Calculated properties

Within HISS, Nb3HfCN3 (P4mm, tetragonal) is found to have a theoretical band gap of 0.00 eV. Within DFT-HSE06, InAl3P2Sb2 (Cm, monoclinic) (remark: without LO-TO splitting) is found to have a highest phonon wavenumber at q = 0 (without LO–TO splitting) of 395 1/cm. Within PBEsol+U, MoRuIrO6 (P3m1, trigonal) (+1% biaxial strain in the (0001) plane, other dimensions held) is found to have a D(E) averaged from about 0.2 eV below to about 0.2 eV above EF of 0.256 states/eV per atom, a degree of spin polarisation around EF of 3.54 % and a maximum spin magnetic moment on a single atom of 1.891 Bohr magnetons. Ge2S3 (C2/m, monoclinic) was studied in rVV10 (remark: doubtful: it relaxed to a cell whose proportions differ from the given one's by over 8%), where its K0 equals 42 GPa. Within MACE-MPA-0 (machine-learned potential), tetragonal SrWO4 (-1.5% uniaxial strain along [110]) is found to have an E_strain of 0.960 meV atom⁻¹ and a uniaxial normal stress (compression negative) of -1.324 GPa. Within DFT-r2SCAN, Al2GeSe (I-42d, tetragonal) is found to have a heat of formation of -0.44 eV per atom. Experiment gives ZrO2 (P21/c) a volume of 11.74 Å³/atom (diffraction). Within TM, rutile-type ZrO2 is found to have a cell volume per atom of 12.9 A^3/atom. FeCo3Al2 (P4/mmm, tetragonal) was studied in WC, where its D(E) averaged from about 0.4 eV below to about 0.4 eV above EF equals 0.497 states/eV per atom, its degree of spin polarisation around EF equals -8.37 % and its maximum spin magnetic moment on a single atom equals 2.800 Bohr magnetons.